First-principles data

Eu2TaO2N2 in I4/mmm
functional: r2SCAN+rVV10
atomic volume: 14 Å³ per atom

Li7NiN2 in R-3m
functional: DFT-r2SCAN
atomic volume: 14 Å³ per atom

double perovskite La$_2$NiOsO$_6$
functional: DFT-PBE
atomic volume: 13 Å³ per atom

POI$_3$ in R3m
functional: optB86b-vdW
atomic volume: 37 Å³ per atom

SbSBr in Pnma
functional: r2SCAN+rVV10
atomic volume: 27 Å³ per atom
measured: volume 26.01 Å³/atom (diffraction)

MnP in P$\bar{6}$m2
functional: DFT-r2SCAN
atomic volume: 15 Å³ per atom
measured: MnP (Pnma): volume 12.34 Å³/atom (diffraction)

SrGa$_2$S$_4$ in Fddd
functional: DFT-r2SCAN
atomic volume: 24 Å³ per atom

LiAcTeF$_2$ in P$\bar{3}$m1
functional: DFT-HSE06
atomic volume: 21 Å³ per atom

Fe$_2$AuF$_3$ in Fmm2
functional: r2SCAN+U
atomic volume: 17 Å³ per atom

romarchite (SnO)
functional: optB86b-vdW
atomic volume: 18 Å³ per atom
measured: volume 18.13 Å³/atom (296 K, diffraction)

KCaPd$_2$H$_6$ in Fm$\bar{3}$m
functional: DFT-PBEsol
atomic volume: 10 Å³ per atom

YbThB$_4$C$_4$ in P4/m
functional: DFT-r2SCAN
atomic volume: 11 Å³ per atom

Cs$_2$BiAuF$_6$ in Fm$\bar{3}$m
functional: r2SCAN+rVV10
atomic volume: 21 Å³ per atom

Y2ZnSnBi in P63/mmc
functional: DFT-r2SCAN
atomic volume: 27 Å³ per atom

Li$_3$ScCl$_6$ in C2/m
functional: DFT-PBE
atomic volume: 22 Å³ per atom

spinel ZnSc$_2$S$_4$
functional: DFT-r2SCAN
atomic volume: 21 Å³ per atom

Ag5Cl7 in P-1, no spin
functional: DFT-HSE06
atomic volume: 25 Å³ per atom

PbV$_3$O$_6$(PO$_4$) in Pna2$_1$
functional: r2SCAN+U
atomic volume: 15 Å³ per atom

Si$_2$O$_3$(OH)$_2$ in P2$_1$
functional: r2SCAN+rVV10
atomic volume: 11 Å³ per atom

KOH·4H$_2$O in Cmm2
functional: DFT-r2SCAN
atomic volume: 8 Å³ per atom
measured: KH9O5 (P21/c): volume 9.34 Å³/atom (diffraction)

RuReCl$_6$ in R3
functional: r2SCAN+rVV10
atomic volume: 22 Å³ per atom

Cs$_3$Ac$_2$Cl$_9$ in R3m
functional: DFT-PBE
atomic volume: 42 Å³ per atom

CsLiMoO$_4$ in F$\bar{4}$3m
functional: r2SCANh
atomic volume: 21 Å³ per atom

FeV$_2$Se$_4$ in I4$_1$md
functional: r2SCAN+rVV10
atomic volume: 21 Å³ per atom